compound & space group & system & method & remark & magnetic moment per atom [μ_B/atom] & experimental value \\
\hline
Fe4STe3 & P4mm & +1.5% biaxial strain in the (001) plane & DFT-HSE06 & - & 0.94 & - \\
bcc Fe & Im-3m & +3% biaxial strain in the (110) plane, other dimensions held & PBEsol+SOC & - & 2.22 & unstrained Fe (Im-3m): saturation moment per atom = 2.22 μB (magnetization) \\
K2CuC2O6 & Fdd2 & - & LDA+U & - & 0.09 & - \\
Au2GaMn & Fm-3m & - & AM05 & - & 1.01 & - \\
Co4GeHf5 & P4/mmm & - & DFT-r2SCAN & doubtful & 0.39 & - \\
CrCsO6S & P312 & moments aligned ↑↑↓ & DFT-PBEsol & - & 0.04 & - \\
KVS2O8 & C2/m & - & LDA+U & - & 0.17 & - \\
CrAs2 & Pnnm & - & DFT-r2SCAN & not the ground state & 0.96 & - \\
LaIrSbO6 & P312 & -4.5% biaxial strain in the (0001) plane, other dimensions held & LDA (VWN) & - & 0.10 & - \\
europium hydride chloride & P4/nmm & under uniaxial strain of -1% in the [110] direction & DFT-HSE06 & - & 2.33 & - \\
FePd2Zn & I4/mmm & spins up-up-down-down & DFT-PBEsol & - & 0.00 & - \\
Mn2Ni2PdPt & P4/mmm & at a pressure of 6 GPa & MGGAC & - & 1.66 & - \\
CuP2U & I4/mmm & - & OFR2 & - & 0.44 & net moment = 0.245 μB/atom (by magnetic measurements, on a single crystal) \\
CrIr7 & Fm-3m & - & MS-PBEl & - & 0.24 & - \\
AgCo4Cu & P4/mmm & - & optB88-vdW & - & 1.04 & - \\
1T-MnTe2 & P-3m1 & - & r2SCAN+rVV10 & - & 1.05 & - \\